First-principles data

Within r²SCAN, NaSrPaO₄ (#74) is found to have a convex hull distance ΔE_hull of 93 meV/atom, an energy of cohesion of 6.13 eV per atom, a calculated density of 5.21 g/cc and a formation enthalpy with spin-orbit coupling of -3.199 eV per atom. Within HSE06, CaAl2Si2O7(OH)2·H2O (Cmcm) is found to have a calculated direct gap Eg^dir of 7.18 eV and a calculated Eg (with SOC) of 7.18 eV. Within r²SCAN, Sr2PtRuO6 (C2/m) is found to have a magnitude of the Ru quadrupole coupling constant of 174 MHz and a highest ν_NQR(Ru) of 51.8 MHz. Within r2SCAN+rVV10, Na3CeTh2Te6 (C2/m) is found to have a Te 5s orbital occupancy per atom of 1.7, a mean energy of the filled tellurium 5s states measured from the Fermi level of -11.88 eV, a Te 5p orbital occupancy per atom of 4.6 and a mean energy of the filled tellurium 5p states measured from the Fermi level of -3.51 eV. Within r²SCAN, CrFeB₃ (#63) is found to have an optical dielectric constant (real part, 633 nm) of 5.7 and an optical dielectric constant (imaginary part, 633 nm) of 23. Within r²SCAN, Mg3WRh4 (I4/mmm) is found to have a calculated Eg (with SOC) of 0.00 eV. Ti₅VGa₃ (#193) was studied in r2SCAN + spin-orbit coupling, where its net spin magnetization equals 0.13 T. Within r²SCAN, SrAg5Ga2 (Immm) is found to have a magnitude of the Ga quadrupole coupling constant of 22.7 MHz and a highest ν_NQR(Ga) of 12.4 MHz. Within r²SCAN, Ru₂ZnSn (#225) is found to have a saturation magnetization of 0.085 T and a DOS spin polarization at EF of -39 %. Na₄CmO₄ (#12) was studied in r²SCAN, where its absolute local spin moment on curium including SOC equals 5.33 μB. Within r²SCAN, TaRh₂Cu (#225) is found to have a Ta 5d orbital occupancy per atom of 3.7, a mean energy of the filled tantalum 5d states measured from the Fermi level of -3.74 eV, a Rh 4d orbital occupancy per atom of 8.3, a mean energy of the filled rhodium 4d states measured from the Fermi level of -3.42 eV, a Cu 3d orbital occupancy per atom of 9.7 and a mean energy of the filled copper 3d states measured from the Fermi level of -2.74 eV. Fr₆NiSi₂O₈ (#2) was studied in r2SCAN+U, where its avg. Bader vol. (Fr) equals 38.0 Å3, its avg. Bader vol. (Ni) equals 11.7 Å3, its avg. Bader vol. (Si) equals 3.0 Å3 and its avg. Bader vol. (O) equals 17.8 Å3. Within r²SCAN, Mg₆GaSn₅ (#10) is found to have a Ga 4s PDOS at EF (states/eV/Ga atom) of 0.089, a Ga 4p PDOS at EF (states/eV/Ga atom) of 0.48, a Sn 5s PDOS at EF (states/eV/Sn atom) of 0.070 and a Sn 5p PDOS at EF (states/eV/Sn atom) of 0.44. Within r²SCAN, Sr3Ga10TiO20 (C2/m) is found to have an electron density-of-states effective mass of 6.2 m_0, a 300 K effective density of conduction-band states NC of 3.8e+20 cm⁻³, an energy distance from the lowest conduction band to the next of 0.25 eV, a hole mass of 4.6 m_0, a m*_DOS,h of 9.3 m_0 and an effective density of states at the valence band edge at 300 K of 7.1e+20 cm⁻³. Within r²SCAN, the Mössbauer hyperfine parameters of 155Gd in BaGd₂Si₃O₁₀ (#11) is found to have a gadolinium isomer shift δIS (rel. to source in SmPd₃ matrix) of 0.50 mm/s, a signed quadrupole coupling constant (QCC) of Gd of 5.26 mm/s, a Gd-site Vzz of 11.9 ×10²¹ V/m² and a η of the EFG at Gd of 0.59. ZrNi₂Ir (#59) was studied in r²SCAN, where its calculated Eg (with SOC) equals 0.00 eV. CuO (#87) was studied in r²SCAN, where its paramagnetic Curie–Weiss temperature equals -207 K. Within r2SCAN+rVV10, Rb₃La₃ZrSe₈ (#166) is found to have an ab-plane hole mass of 0.77 m_0 and a hole mass parallel to the c-axis of 8.2 m_0. Within r²SCAN, CaMnPH (#129) is found to have a maximum sphere-projected spin moment of 3.58 μB. CsDyS₂ (#194) was studied in r2SCAN+rVV10, where its nearest-neighbour Dy–S distance equals 2.76 Å and its nearest-neighbour Cs–S distance equals 3.45 Å. Within r2SCAN+rVV10 shifted to the HSE06 gap, C₇H₆FNS (#2) is found to have a refractive index in the long-wavelength limit of 1.89, an electronic contribution to the dielectric constant of 3.59, a refractive index at 589 nm of 1.98, a long-wavelength birefringence of 0.445, a birefringence Δn at 589 nm of 0.536 and a reciprocal dispersive power of 13. MgRuGe (#129) was studied in r²SCAN, where its compression modulus equals 105 GPa. TiNi₅Al₄ (#123) was studied in r²SCAN, where its Ti-site Vzz equals 0.25 ×10²¹ V/m², its η of the EFG at Ti equals 0.00, its magnitude of the Ti quadrupole coupling constant equals 1.49 MHz and its highest ν_NQR(Ti) equals 0.319 MHz. The Mössbauer hyperfine parameters of 237Np in Rb₂NaNpS₄ (#10) was studied in r2SCAN+rVV10, where its Np isomer shift relative to NpAl₂ equals -18 mm/s. Within r²SCAN, FeCoPt (#194) is found to have a mean net atomic charge of Fe from Bader analysis of 0.63 e, a mean net atomic charge of Co from Bader analysis of 0.22 e and a mean net atomic charge of Pt from Bader analysis of -0.85 e. CdGaON (#29) was studied in r²SCAN, where its V/N equals 13.4 Å3/atom. Within r²SCAN, Rh₃Zn (#65) is found to have a V/N of 13.6 Å3/atom. Within r²SCAN, La5Fe2 (C2/c) is found to have a V/N of 29.6 Å3/atom. Within r²SCAN, WMoC2 (Pmm2) is found to have a G of 273 GPa, an elastic modulus of 663 GPa, a Poisson ratio of 0.21, a calculated density of 12.2 g/cc, a bulk modulus of elasticity of 381 GPa and an A^U of 0.16. As measured, Mo0.5W0.5C (alloy, P-6m2) has a bulk modulus of 399.9 GPa (in situ high-pressure XRD). Within r²SCAN, ScPt₉In₂ (#123) is found to have an ε″ (interband, 3 eV) of 15 and an ε″ (interband, 5 eV) of 7.8. Within r²SCAN, Ba₂Pd₄InGe (#164) is found to have an ε″ (interband, 0.5 eV) of 34, an ε″ (interband, 0.75 eV) of 13, an ε″ (interband, 1 eV) of 12, an ε″ (interband, 1.25 eV) of 12, an ε″ (interband, 1.5 eV) of 9.2 and an ε″ (interband, 2 eV) of 7.8. Within r2SCAN+rVV10, C₁₆H₁₆N₄O (#2) is found to have a C 2p orbital occupancy per atom of 2.8, a centre of gravity of the occupied C 2p states with respect to the top of the valence band of -5.46 eV, a H 1s orbital occupancy per atom of 0.6, a centre of gravity of the occupied H 1s states with respect to the top of the valence band of -6.61 eV, an O 2p orbital occupancy per atom of 4.5 and a centre of gravity of the occupied O 2p states with respect to the top of the valence band of -4.88 eV.